First-principles data

Formula, Symmetry, System, observed, Method, Remark, Result
Y2Ge2O7, "C2/c, monoclinic", -, Y2Ge2O7 (P41212): volume 13.02 Å³/atom (diffraction), MACE-MPA-0 (machine-learned potential), -, volume 14.5 Å³/atom
Co3Au3Ag2, "Pm, monoclinic", -, -, MACE-MPA-0 (machine-learned potential), -, highest zone-centre vibration of the computed cell 181.8 cm⁻¹
Sc5RuAu4, P4/mmm, -, -, r2SCAN meta-GGA, -, volume 18.8 Å³/atom
ZrFeZn5, P4/mmm, -, -, PET-OMat-S (machine-learned potential), -, elastic constant C44 53.11 GPa; Poisson's ratio (Hill average) 0.323; longitudinal speed of sound in a polycrystal 4.456 km/s; transverse speed of sound in a polycrystal 2.281 km/s; elastic Debye temperature 299.2 K
NaFeF6, "R-3, rhombohedral", -, -, DFT (PBEsol), -, largest spin moment on one atom 2.299 μB
Zr6N6TeS2, "P-31m, trigonal", -, -, r2SCAN meta-GGA, -, shear modulus (Hill average) 80.73 GPa; Young's modulus (Hill average) 206.8 GPa; elastic constant C11 266.2 GPa; elastic constant C12 127.7 GPa; elastic constant C13 93.80 GPa
Y3Ir3Sn, "Cmcm, orthorhombic", -, -, DFT (PBEsol), -, elastic Debye temperature 218.9 K
C25H23NSe, C2, -, -, PBEsol+D3, doubtful, electron effective mass 2.81 m_e
V2MoGe2, P4/mbm, -, -, HSE06 hybrid DFT, -, elastic constant C33 294.2 GPa; elastic constant C44 122.8 GPa; Poisson's ratio (Hill average) 0.281; longitudinal speed of sound in a polycrystal 6.544 km/s; transverse speed of sound in a polycrystal 3.613 km/s; elastic Debye temperature 495.7 K
MnCuZn6, P4/mmm, "+3% biaxial strain in the (001) plane, other dimensions held", -, r2SCAN meta-GGA, -, density of states within about 0.2 eV of the Fermi level 0.253 states/eV per atom; spin polarisation near the Fermi level -19.53 %; largest spin moment on one atom 3.847 μB
Mn2PtNi6, C2/m, -, -, DFT (PBEsol), -, formation energy -0.08 eV/atom
Au2GaSn2, Cmc21, -2.4% uniaxial strain along [010], -, MACE-MPA-0 (machine-learned potential), -, volume 25.1 Å³/atom
WNi4Pd2Zn, "P-4m2, tetragonal", -, -, HSE06 hybrid DFT, doubtful: it includes the strain energy of another functional's geometry, formation energy -0.10 eV/atom
CoNi8CuSn2, "P3m1, trigonal", -, -, r²SCAN+rVV10, -, formation energy 0.01 eV/atom
Ta3W2CN4, P3m1, -, -, rVV10, -, volume 11.0 Å³/atom
Y3ScGeBiS2, "Pm, monoclinic", -, -, r²SCAN+SOC, -, volume 24.0 Å³/atom